First-principles data

Within GW (G₀W₀@PBE), Ga₅InP₆ in Cm is found to have a calculated band gap E_g of 1.8 eV.
α-SnO in P4/nmm (-1.5% (001) biaxial strain) was studied in rSCAN, where its calculated band gap E_g equals 0.0 eV. Experimentally, unstrained SnO (P4/nmm) has a band gap of 0.7 eV (indirect, optical absorption).
zincblende Si₀.₅Ge₀.₅ in F4̄3m was studied in HSE06+SOC, where its calculated band gap E_g equals 1.1 eV. Experiment gives Si0.5Ge0.5 (alloy, amorphous) an optical gap of 1.45 eV (film, hydrogenated a-Si,Ge:H, about 50 at.% Ge, glow discharge, Tauc plot).
ordered Hg₀.₅Zn₀.₅S in P6₃mc was studied in DFT-HSE06, where its calculated band gap E_g equals 1.1 eV.
PbSiCTe in R3m was studied in HSE06+SOC, where its calculated band gap E_g equals 0.6 eV.
Within DFT-PBE, GeSn₂ in P3̄m1 is found to have a calculated band gap E_g of 0.0 eV.
Within HSE06@PBE, orthorhombic In₂Ba₂O₅ (under uniaxial strain of -1.5% in the [100] direction) is found to have a calculated band gap E_g of 2.3 eV. In experiments on In2Ba2O5 (Ima2), the optical gap is 2.94 eV (at an unstated temperature, by diffuse reflectance spectroscopy, on a polycrystal).
In5P4Sb in R3m was studied in DFT-PBE, where its calculated band gap E_g equals 0.0 eV.